Simulation summary

Na2Te (space group #129) by HSE06 -> heat of formation -1.00 eV/atom [measured: Na2Te (II): formation enthalpy -84 kcal/mol]
NbNi2 (space group #71) by MS-PBEl -> cell volume per atom 12.8 Å3/atom
NbTi3Si4 (space group #6) by r²SCAN -> D(E) averaged from about 0.2 eV below to about 0.2 eV above EF 0.471 states/eV per atom
MgSn2ZnSe4 (space group #111) by PBEsol -> heat of formation -0.46 eV/atom
NaHgSbS4 (space group I-4) by mTASK (remark: doubtful) -> hole effective mass (harmonic mean over directions) 2.493 m_0
SrMo2Si2C (space group #123), +1.2% shear strain between [100] and [001] by PET-OMAD-S (machine-learned potential) (remark: without LO-TO splitting) -> highest optical phonon frequency at Γ 591 cm-1
KMgCuS2 (space group #13) by HSE06+BSE -> refractive index at 589 nm including excitonic effects 2.269
FeGeN2 (space group P63/mmc) by HSE06 -> net magnetic moment μ 0.54 Bohr magnetons per atom
Al5As3Sb2 (space group #119) by r²SCAN -> hole effective mass (harmonic mean over directions) 0.256 m_0
Cs2MoO2S2 (space group C2/c), -3.6% biaxial strain in the (001) plane, other dimensions held by r²SCAN -> lowest zone-center optical phonon frequency (negative if imaginary) 27.43 cm-1, orientationally averaged electronic relative permittivity εr,∞ 3.407, n_avg (long-wavelength limit, mean over directions) 1.846
anatase-type ZrO2, at 8 GPa by SCAN -> cell volume per atom 13.8 Å3/atom [measured: ZrO2 (P21/c) at ambient pressure: volume 11.70 Å³/atom (diffraction)]
BaSrTe2 (space group #160) by HSE06 -> calculated band gap 2.46 eV
CaTaNO2 (space group P4mm) by LDA -> calculated band gap 1.12 eV [measured: CaTaNO2 (alloy, Pnma): band gap 2.48 eV (diffuse reflectance)]
CdZn5STe3Se2 (space group #8) by PBEsol -> longitudinal wave speed cL in a polycrystal 3.947 km s⁻¹, polycrystalline shear wave velocity 2.057 km s⁻¹, Debye temperature from elastic constants 233.3 K
Ga2In2BN5 (space group Imm2) by r²SCAN -> hole effective mass (harmonic mean over directions) 0.314 m_0
Mo2AsP (space group #31) by LDA -> D(E) averaged from about 0.2 eV below to about 0.2 eV above EF 0.556 states/eV per atom
PtRh3 (space group #123), on the lattice of PtAu3 by HISS -> calculated band gap 0.00 eV
MnCo2Ni2 (space group #12) by MACE-MPA-0 (machine-learned potential) -> K0 169 GPa
AlB2-type MgB2 by rSCAN -> D(E) averaged from about 0.4 eV below to about 0.4 eV above EF 0.215 states/eV per atom
Sr2AgAuCu2Si4 (space group #21) by HSEsol -> calculated band gap 0.00 eV
InB3N4 (space group P-4m2) by mBEEF -> me* 0.57 m_0
MgHgZn2Te4 (space group #156), -2% biaxial strain in the (0001) plane by PBE0 -> calculated band gap 1.95 eV
CdSiF6 (space group Fm-3m) by SevenNet-0 (machine-learned potential) -> lowest zone-center optical phonon frequency (negative if imaginary) -55.18 cm-1
MoRu (space group #221) by optB86b-vdW+SOC -> D(E) averaged from about 0.2 eV below to about 0.2 eV above EF 2.097 states/eV per atom, max. atomic spin moment ms 0.250 μB, maximum absolute site-resolved orbital moment m_orb 0.005 μB